Calculated properties

Crystal; Space group; System; Method; Remark; Volume per atom [Å^3/atom]; measured
CuAu-ordered GaP0.5As0.5; -; -; PET-OMAD-S (machine-learned potential); -; 21; -
tantalum niobium carbide Ta4Nb3C7; R3m; +2% (0001) biaxial strain; PBEsol; -; 11; -
ordered SrZr0.5Ti0.5O3; I4/m; -; MACE-MPA-0+D3(BJ) (machine-learned potential); -; 13; -
Fe-Ru compound FeRu; R-3m; -; AM05; not the ground state; 12; -
titanium nitride TiN; P6_3/mmc; uniaxially strained by -1% along [11-20]; CHGNet 0.3.0 (machine-learned potential); -; 10; unstrained TiN (Fm-3m): volume = 9.49 Å³/atom (diffraction)
InAl2; P-3m1; -; SCAN; -; 19; -
In2GaP2As; P3m1; -; PBE; -; 26; -
Ag-Cu-Ni-Sn compound Ag2Cu3NiSn2; R3m; at 3 GPa; r²SCAN; -; 15; -
Ge3SiO8; Cmmm; +0.5% biaxial strain in the (001) plane; PBE; -; 9; -
HfZrRe2Si2; Amm2; -; PBE; -; 16; -
Na2SeO; P-6m2; at 10 GPa; PET-MAD-S 1.6 (machine-learned potential); -; 15; -
ordered Sn0.25Ge0.75O2; Cmmm; -; r2SCAN+rVV10; -; 10; -
scandium aluminum oxide ScAlO3; C2/m; -1.5% (001) biaxial strain; rigid-ion Morse (force field); -; 10; unstrained ScAlO3 (Pnma): volume = 9.30 Å³/atom (diffraction)
ordered Cd0.5Hg0.5Se; R3m; -; PBEsol; -; 29; -
NiCu7; Fm-3m; +1% biaxial strain in the (001) plane; PET-OMat-S (machine-learned potential); -; 12; -
Eu-Pt-Sn compound Eu2Pt2Sn; P4/mbm; -; PBE+U; -; 25; -
tin platinum selenide Sn3PtSe8; P-3m1; +2% (0001) biaxial strain; rev-vdW-DF2; -; 25; -
ordered Ba0.5Sr0.5MnO3; P-6m2; uniaxially strained by -2.4% along [1-100]; PBE; not the ground state; 13; -
brookite TiO2; Pbca; -; rigid-ion Morse (force field); -; 11; volume = 10.72 Å³/atom (diffraction)
Bi2Se3O10; C2/c; -; PET-MAD-S 1.6 (machine-learned potential); -; 15; volume = 14.59 Å³/atom (173 K, diffraction)
Zr-Co compound ZrCo2; Fd-3m; -; PET-OMat-S (machine-learned potential); -; 14; volume = 13.89 Å³/atom (diffraction)
Ru-Ni-Al compound RuNiAl2; Cmmm; uniaxially strained by +2% along [100]; PET-MAD-S 1.6 (machine-learned potential); -; 13; -
ordered Mg0.5Zn0.25Cd0.25O; P-4m2; uniaxially strained by -1% along [110]; PBEsol; -; 13; -
3R-WS2; R3m; +2% biaxial strain in the (10-10) plane; optB88-vdW; -; 19; unstrained WS2 (R3m): volume = 17.74 Å³/atom (diffraction)
Sr2TlAsCl2; P-6m2; -; PBE; -; 34; -
In2CdGeO6; P-6m2; at 10 GPa; MACE-MPA-0 (machine-learned potential); -; 13; -
strontium ruthenium niobium oxide Sr2RuNbO6; I4/m; uniaxially strained by -2% along [110]; MACE-MPA-0 (machine-learned potential); -; 13; -
NiAs-type MoN; P6_3/mmc; +2% (0001) biaxial strain; PBE; -; 10; unstrained MoN (P63mc): volume = 10.01 Å³/atom (diffraction)
scandium gallium oxide ScGaO3; R32; -; SevenNet-l3i5 (machine-learned potential); -; 11; -
rock-salt RbBr; Fm-3m; -; PBE; -; 43; volume = 40.65 Å³/atom (diffraction)
titanium nickel silicide Ti3NiSi4; Pm; uniaxially strained by +1.5% along [010]; MACE-MPA-0 (machine-learned potential); -; 14; -
calcium magnesium antimonide CaMg2Sb2; P-3m1; uniaxially strained by +2.4% along [1-100]; PBEsol; -; 28; unstrained CaMg2Sb2 (P-3m1): volume = 28.51 Å³/atom (diffraction)